We ran HSE on GaSc2N3 [C2/m] and found that its volume per atom is 10.7 Å³/atom.
When TaLiNaCsS4 [I-4] (under 1 GPa) is calculated with rev-vdW-DF2, the volume per atom is 26.8 Å³/atom.
We ran r²SCAN on Al4N2PAs [Cm] and found that its volume per atom is 15.5 Å³/atom.
When Pb2Sb2O4IBr [Pm] is calculated with mBEEF, the volume per atom is 25.3 Å³/atom.
When CdHgSTe [R3m] (-1.2% biaxial strain in the (10-10) plane) is calculated with GGA-PBEsol, the volume per atom is 29.1 Å³/atom.
We ran vdW-DF-cx on Ni2ReTi3 [P4/mmm] (ε_[100] = +3%, uniaxial) and found that its volume per atom is 13.9 Å³/atom.
When ScLiTe2 [P-3m1] is calculated with PET-OMAD-S (machine-learned potential), the volume per atom is 24.6 Å³/atom.
When ordered CdSe0.25Te0.75 [Pm] is calculated with PBEsol+D3, the volume per atom is 31.8 Å³/atom.
We ran r²SCAN on Al3NiCo2 [P4/mmm] and found that its volume per atom is 11.4 Å³/atom.
We ran r²SCAN on GaCuPdLa [R3m] and found that its volume per atom is 20.3 Å³/atom.
We ran rigid-ion Morse (force field) on BaSr5Si2O10 [Fmm2] and found that its volume per atom is 15.4 Å³/atom.
We ran PET-OMat-S (machine-learned potential) on Hf2Ge [I4/mcm] (ε_[100] = +1.5%, uniaxial) and found that its volume per atom is 19.6 Å³/atom.
We ran MS-B86bl on MAX-phase V2CGe and found that its volume per atom is 11.7 Å³/atom.
We ran GFN1-xTB (tight binding) on brookite TiO2 [Pbca] and found that its volume per atom is 9.6 Å³/atom. In experiments on TiO2 (Pbca), the volume is 10.72 Å³/atom (diffraction).
We ran MACE-MPA-0 (machine-learned potential) on Ba2LuPdO6 [Fm-3m] and found that its volume per atom is 14.7 Å³/atom.
We ran r²SCAN+D3(BJ) on HgTeSeS [C2/m] and found that its volume per atom is 26.2 Å³/atom.
We ran SevenNet-0+D3(BJ) (machine-learned potential) on Al3InO4Cl4 [Fmm2] and found that its volume per atom is 16.4 Å³/atom.
When Fe2Pb2OS2F2 [I4/mmm] is calculated with HSE, the volume per atom is 16.8 Å³/atom.
We ran HSEsol on Rh2SrB2N [I4/mmm] (under 10 GPa) and found that its volume per atom is 11.6 Å³/atom.
We ran HSE on AlAgPdHf [F-43m] and found that its volume per atom is 17.0 Å³/atom.
We ran HSE06+D3 on AlPGeS [P3m1] and found that its volume per atom is 22.2 Å³/atom.
When Ir2In3 [P-3m1] is calculated with HSE, the volume per atom is 19.3 Å³/atom.
We ran r²SCAN on Mg6IrAg2 [P-3m1] and found that its volume per atom is 18.3 Å³/atom.
We ran HISS+SOC on RhB [I4/mmm] and found that its volume per atom is 11.5 Å³/atom.